Within MACE-MPA-0 (machine-learned potential), Zr$_3$Si$_3$N$_8$ in R3, No. 146 is found to have an atomic volume of 11.9 Å3/atom.
hcp nickel (-1.6% uniaxial strain along [1-100]) was studied in DFT (LDA) (remark: doubtful), where its average v$_F$ equals 2.042 10⁵ m/s.
Within PBE+D3(BJ), ordered Ta$_{0.5}$Nb$_{0.5}$WS$_2$Se$_2$ in P$\bar{6}$m2, No. 187 (-0.8% biaxial strain in the (0001) plane) is found to have a lowest Γ-point phonon frequency excluding acoustic modes (imaginary reported as negative) of 15.89 cm-1.
Within DFT (PBEsol), ordered Sn$_{0.1}$Si$_{0.4}$Ge$_{0.5}$ in R3m, No. 160 (+1.6% uniaxial strain along [0001]) is found to have an average transverse strain of -0.319 %.
YAlN2 in C2 was studied in HSE06@PBE, where its computed lowest direct bandgap equals 3.320 eV.
Within mBJ, AlSc$_2$N$_3$ in Immm, No. 71 is found to have a computed energy band gap of 1.46 eV.
Within DFT (PBEsol), ordered AlP$_{0.5}$As$_{0.5}$ in R3m, No. 160 is found to have a hole effective mass (harmonic mean over directions) of 0.278 m0, a modulus of rigidity (Hill average) of 42.51 GPa, a Hill-averaged Young's modulus of 108.2 GPa, a second-order elastic constant C$_{11}$ of 144.3 GPa and a second-order elastic constant C$_{12}$ of 51.22 GPa.
In$_2$SbF in P$\bar{6}$m2, No. 187 (at 4 GPa) was studied in DFT (LDA), where its atomic volume equals 20.5 Å3/atom.
Cd$_2$Co$_6$CN in P4/mmm, No. 123 was studied in DFT (r2SCAN), where its magnetic moment equals 0.92 μ_B/atom.
Within DFT (PBE), Si (silicon) in C2/m, No. 12 is found to have a unit cell dimension a of 13.93 Å, a b lattice parameter of 3.873 Å, a unit cell dimension c of 6.369 Å, a mass density of 2.188 g/cm^3, a mean distance to the closest neighbouring atom of 2.352 Å and a β (conventional cell) of 96.84 deg. When Si (phase not stated) is measured, the density is 2.33 g/cm³ (77 K).
Within r2SCAN+D3(BJ)-ATM, Zn$_2$MgS$_2$Se in P3m1, No. 156 is found to have an atomic volume of 21.4 Å3/atom.
Within r2SCAN+D3(BJ), InAg in Pm$\bar{3}$m, No. 221 (remark: doubtful) is found to have an average v$_F$ of 12.66 10⁵ m/s.
CuO in P42/mmc was studied in DFT (r2SCAN), where its near-Fermi-level density of states (DOS, window half-width ≈ 0.2 eV) equals 0.540 states/eV per atom and its average v$_F$ equals 3.056 10⁵ m/s.
Within PET-OMat-S (machine-learned potential), HfCrCuSe$_4$ in P2/m, No. 10 (-2% uniaxial strain along [001]) is found to have a strain energy per atom of 1.653 meV/atom and a uniaxial tensile stress (negative in compression) of -1.293 GPa.
VHfO$_4$ in Pc, No. 7 was studied in SCAN, where its magnetic moment equals 0.17 μ_B/atom.
Ge$_3$Bi$_2$Te$_6$ in R3m, No. 160 (+0.5% biaxial strain in the (0001) plane) was studied in r2SCAN+rVV10, where its strain along the (0001) plane normal equals -0.593 %.
rutile titania in P4$_2$/mnm, No. 136 (+3% shear strain between [100] and [001]) was studied in GFN1-xTB (tight binding), where its strain energy per atom equals 2.660 meV/atom and its τ$_{shear}$ equals 3.059 GPa.
A nanosheet of Bi3InSeSTe4 was studied in PBE+D3 (remark: doubtful), where its CBM depth below vacuum equals 4.58 eV.
WGe2 in I4/mmm was studied in DFT (PBE), where its unit cell dimension a equals 3.342 Å, its unit cell dimension c equals 8.288 Å, its mass density equals 11.81 g/cm^3 and its mean distance to the closest neighbouring atom equals 2.702 Å. As measured, it has a = 3.32, c = 8.192 Å (powder, diffraction) and a density of 12.1 g/cm³ (MoSi2 type, X-ray density, Ge-rich limit of homogeneity range, X-ray powder diffraction).
An ultrathin sheet of ordered MoS$_{1.5}$Se$_{0.5}$ (+1.5% uniaxial strain along a shortest lattice vector) was studied in Stillinger-Weber (force field), where its strain energy per atom equals 1.913 meV/atom and its uniaxial stress (tension positive) equals 1.393 N/m.
Within GFN1-xTB (tight binding), ordered Al$_{0.75}$Ga$_{0.25}$As in P$\bar{4}$3m, No. 215 (-2.25% biaxial strain in the (111) plane) is found to have an atomic volume of 21.6 Å3/atom.
Within PW91, CSi$_3$ in P3m1, No. 156 is found to have a near-Fermi-level density of states (DOS, window half-width ≈ 0.2 eV) of 0.201 states/eV per atom and an average v$_F$ of 5.090 10⁵ m/s.
MoFe2Al in I4/mmm (-4.5% biaxial strain in the (001) plane) was studied in SevenNet-l3i5 (machine-learned potential), where its atomic volume equals 12.5 Å3/atom.
InScTe$_2$Se in P2/m, No. 10 was studied in DFT (PBEsol), where its mass density equals 6.178 g/cm^3, its mean distance to the closest neighbouring atom equals 2.828 Å, its unit cell dimension a equals 3.802 Å, its b lattice parameter equals 3.781 Å, its unit cell dimension c equals 9.333 Å and its β (conventional cell) equals 98.29 deg.
Al$_3$P$_2$As in P3m1, No. 156 (+1.5% uniaxial strain along [0001], other dimensions held) was studied in SevenNet-0 (machine-learned potential), where its strain energy per atom equals 2.190 meV/atom and its uniaxial tensile stress (negative in compression) equals 2.142 GPa.
ThV2H2 in P6/mmm (lattice parameters set to ThCu2H2 values) was studied in DFT (r2SCAN), where its near-Fermi-level density of states (DOS, window half-width ≈ 0.2 eV) equals 0.915 states/eV per atom.
Within GFN1-xTB (tight binding), ordered Si$_{0.5}$Sn$_{0.5}$ in Pmma, No. 51 (-0.75% biaxial strain in the (001) plane) is found to have a strain energy per atom of 0.799 meV/atom and a mean in-plane stress (negative in compression) of -0.549 GPa.
BiTaK$_2$O$_6$ in Pm, No. 6 (on the lattice of K2TaNbO6) was studied in revTPSS, where its computed energy band gap equals 0.00 eV.
Within HSE06@PBE, AsGaY$_2$N$_4$ in Pm, No. 6 is found to have a computed lowest direct bandgap of 1.304 eV.
An ultrathin sheet of SbVC$_2$ was studied in DFT (PBE) (remark: doubtful), where its CBM depth below vacuum equals 5.25 eV.
Within r2SCAN+rVV10, TaVO4 in Cmmm (on the lattice of TaNbO4) is found to have a near-Fermi-level density of states (DOS, window half-width ≈ 0.2 eV) of 0.279 states/eV per atom, a spin polarization near the Fermi level of 90.37 % and a maximum site-projected spin moment of 1.815 μB.
Within DFT (PBE), ordered NiGe$_{0.5}$Si$_{0.5}$ in P2$_1$, No. 4 (+0.5% biaxial strain in the (001) plane) is found to have a computed energy band gap of 0.00 eV.